Simulation summary

## Ta2MoS6 (Cm)
optB86b-vdW results
theoretical band-gap energy: 0.0 eV

## AgZn2GaSe4 (I-42m)
hybrid DFT (HSE06) results
theoretical band-gap energy: 1.9 eV

## La4ZnTe3 (R-3m)
rev-vdW-DF2 results
theoretical band-gap energy: 0.0 eV

## Fe5Pt4 (I4/mmm)
DFT (r2SCAN) results
theoretical band-gap energy: 0.0 eV

## MgAl2SnAs4 (I-42m)
hybrid DFT (HSE06) results
theoretical band-gap energy: 1.9 eV

## ScCo2Sn2 (Pmmn)
DFT (r2SCAN) results
theoretical band-gap energy: 0.0 eV

## AlB2-type terbium diboride
DFT (r2SCAN) results
remark: 4f levels left out
theoretical band-gap energy: 0.0 eV

## Hg2Ge2Sb3P (C2)
r²SCAN+rVV10 results
theoretical band-gap energy: 0.0 eV

## Cd3ZnO4 (Pmn2_1)
hybrid DFT (HSE06) results
theoretical band-gap energy: 1.3 eV
experiment: Cd3ZnO4 (alloy, Fm-3m): optical gap = 2.8 eV

## Cu2HgSiTe2S2 (C2)
hybrid DFT (HSE06) results
theoretical band-gap energy: 1.1 eV

## Mg4TeSe3 (Pmn2_1)
hybrid DFT (HSE06) results
theoretical band-gap energy: 3.5 eV

## ZnGa3ON3 (Pmn2_1)
hybrid DFT (HSE06) results
theoretical band-gap energy: 2.8 eV

## Ba3InN (P4/mbm)
DFT (r2SCAN) results
theoretical band-gap energy: 0.0 eV

## CaLa2PtO6 (P2_1/c)
hybrid DFT (HSE06) results
theoretical band-gap energy: 4.1 eV

## Cd2SeS (R3m)
HSE06+D3 results
theoretical band-gap energy: 1.7 eV

## SrMg2UN4 (Fmm2)
hybrid DFT (HSE06) results
theoretical band-gap energy: 2.5 eV

## TiMoN2 (P21/m)
hybrid DFT (HSE06) results
theoretical band-gap energy: 0.0 eV

## MgMnTi2O6 (R3)
hybrid DFT (HSE06) results
theoretical band-gap energy: 3.4 eV

## RhAsS (P2_13)
r²SCAN+rVV10 results
theoretical band-gap energy: 1.4 eV
experiment: RhAsS (phase not stated): band gap = 1.2 eV

## Sc2SiTe (I41/amd)
hybrid DFT (HSE06) results
theoretical band-gap energy: 0.0 eV

## Ga2TcCl6 (Fm-3m)
hybrid DFT (HSE06) results
theoretical band-gap energy: 2.8 eV

## N-diniobium pentoxide
r²SCAN+rVV10 results
theoretical band-gap energy: 2.1 eV
experiment: Nb2O5 (phase not stated): band gap = 3.4 eV (approximate)

## KNbO3 (Amm2)
DFT (r2SCAN) results
theoretical band-gap energy: 2.5 eV

## Sr5Ag2O8 (I4/mmm)
hybrid DFT (HSE06) results
theoretical band-gap energy: 2.3 eV